crystal  symmetry  system  theory  remark  result  measured
indium lead iron chloride (In2PbFeCl6)  R-3, #148  uniaxially strained by -1.6% along [11-20]  GGA-PBEsol  -  atomic volume 26.9 A^3/atom  -
Si5C3Ge2  P3m1, #156  -  GGA-PBEsol  -  density of electronic states g(E) within roughly 0.2 eV on either side of the Fermi level 0.294 states/eV per atom  -
lead cadmium sulfide (PbCd3S4)  Pm, #6  +0.75% isotropic strain within the (001) plane  PET-OMat-S+D3(BJ) (machine-learned potential)  -  atomic volume 26.7 A^3/atom  -
Ti4AlC2Te  P-6m2, #187  -  OFR2  -  E_form -0.79 eV per atom  -
Si  C2/m, #12  -  GGA-PBEsol  without LO-TO splitting  highest Γ-point phonon frequency 532 cm^-1  Si (Fd-3m): highest zone-centre phonon = 520 cm⁻¹ (Raman scattering)
La-Lu-Sn compound La2LuSn2  Immm, #71  -  GGA-PBEsol  -  lowest optical-branch frequency at the BZ center (negative for an imaginary mode) 59.15 cm^-1  -
Co5NiSe8  F-43m  on the lattice of Co5NiS8  r²SCAN  -  average nearest-neighbor distance 2.156 angstrom; avg. NN distance at the Se site (4 neighbors) 2.223 angstrom  -
lanthanum copper zinc silicide (LaCuZn2Si)  Imm2, #44  fixed LaAuZn2Si cell  mBEEF  -  density of electronic states g(E) within roughly 0.2 eV on either side of the Fermi level 0.375 states/eV per atom  -
potassium indium iodide (KInI3)  R-3, #148  -  GGA-PBEsol  without LO-TO splitting  highest Γ-point phonon frequency 121 cm^-1  -
Fe-Co-Ga compound FeCo5Ga2  I4/mmm, #139  uniaxially strained by +2% along [100]  r²SCAN  -  total magnetic moment per atom 1.34 μ_B/atom  -
La-Zn-Ga-Al compound LaZn2GaAl  Imm2, #44  8 GPa  GGA-PBEsol  -  density of electronic states g(E) within roughly 0.2 eV on either side of the Fermi level 0.275 states/eV per atom  -
gold aluminum selenide (AuAlSe2)  R-3m, #166  -  PET-OMAD-S (machine-learned potential)  -  atomic volume 22.4 A^3/atom  -
Sr-Pt-Tl compound SrPtTl6  P4/mmm, #123  -  MACE-MPA-0 (machine-learned potential)  doubtful: it relaxed to a cell whose proportions differ from the given one's by over 8%  VRH shear modulus G 4.79 GPa; VRH-averaged elastic modulus E 13.51 GPa; C11 32.42 GPa; C12 28.55 GPa; C13 20.02 GPa; C33 29.88 GPa  -
Ti-Mo-Pt compound Ti2MoPt  P4/mmm, #123  -  revTPSS  -  atomic volume 15.4 A^3/atom  -
plutonium hydride (PuH3)  P63/mmc, #194  -  GGA-PBEsol  -  D_calc 10.73 g/cc; average nearest-neighbor distance 2.069 angstrom; length of lattice vector a 3.674 angstrom; lattice parameter c 6.542 angstrom; average distance from the H site to its first coordination shell 2.322 angstrom  density = 9.61 g/cm³ (PuH3 type, hexagonal, X-ray), a = 3.78 Å (quoted experiment)
Nb-Mn-Au compound Nb2Mn3Au  P63/mmc, #194  -  PET-OMat-S (machine-learned potential)  -  E_form -0.08 eV per atom  -